Computed values

Within r2SCAN, trigonal ZnTiN2 (zinc titanium nitride) (P3m1) is found to have a computed band gap of 1.4 eV.

Within HSE06, cubic LuN (lutetium nitride) (Fm-3m) is found to have a highest vibration at Γ, without the longitudinal shift, in HSE06 of 224 cm⁻¹, a strength of the strongest infrared line in HSE06 of 3786 km/mol per formula unit, a strength per volume of all the infrared lines in HSE06 of 140.72 km/mol per Å³, a share of the strongest infrared line in the strength of all, in HSE06 of 100 % and a frequency of the strongest infrared line in HSE06 of 224 cm⁻¹. Experimentally, LuN (Fm-3m) has a highest zone-centre phonon of 273 cm⁻¹ (film, far-infrared FTIR).

Within Boltzmann equation in r2SCAN+rVV10, RbKTe (P4/nmm) is found to have a share of the lattice thermal conductivity that is tunnelling between modes at 300 K by the Boltzmann equation in r2SCAN of 8.00 %, a ratio of the best direction's lattice thermal conductivity to the worst's at 300 K by the Boltzmann equation in r2SCAN of 1.26, a lattice thermal conductivity in its worst direction at 300 K by the Boltzmann equation in r2SCAN of 0.73 W/(m K), a mean width of the phonons, as a share of their frequency, at 300 K by the Boltzmann equation in r2SCAN of 4.40 % and a mean lattice thermal conductivity at 300 K by the Boltzmann equation in r2SCAN of 0.86 W/(m K).

Within r2SCAN with the gap of HSE06, with independent particles, orthorhombic TaBiCaO5 (Pbca) is found to have a highest principal long-wave refractive index of 2.10 and an energy of the single oscillator that stands for its dispersion of 8.2 eV.

monoclinic IrDy6Se5 (C2/m) was studied in r2SCAN, where its formation energy equals -1.9 eV/atom.

Within r2SCAN, the (102) surface of Tl2TiO3 (Pnma) is found to have a surface energy of 0.3 J/m2.

rhombohedral Sc3SbTe2 (R-3m) was studied in r2SCAN+rVV10, where its shear modulus equals 41 GPa and its Young's modulus equals 103 GPa.

orthorhombic Cr2PbSeO8 (Cmmm) was studied in r2SCAN+U, where its free path beyond which half of the heat is carried at 300 K by the Boltzmann equation in r2SCAN+U equals 42.2 nm and its share of the heat-carrying phonons' scattering that is by four-phonon collisions at 300 K by the Boltzmann equation in r2SCAN+U equals 9.0 %.

Within r2SCAN, orthorhombic Ac3GeSe2 (Immm) is found to have a density of 7.64 g/cm³, an energy above competing phases of -15 meV/atom, a cohesive energy of 5.10 eV/atom and a states at Fermi level of 0.31 per eV per atom.

monoclinic Pb2P2Se6 (lead hexaselenohypodiphosphate) (P21/c) (temperature: 900, bands: hse06, carriers: electrons, doping: 19) was studied in strained cells' stresses (r2SCAN+rVV10), where its longitudinal modulus, as AMSET was given it equals 57 GPa.

Within r2SCAN, tetragonal lanthanum vanadate is found to have a density of 4.63 g/cm³, an energy above competing phases of -172 meV/atom and a cohesive energy of 6.60 eV/atom.

Within r2SCAN+rVV10, rhombohedral ordered Sn0.75Ge0.25Te (R3m) is found to have a density of 6.25 g/cm³, an energy above competing phases of 19 meV/atom and a cohesive energy of 3.27 eV/atom.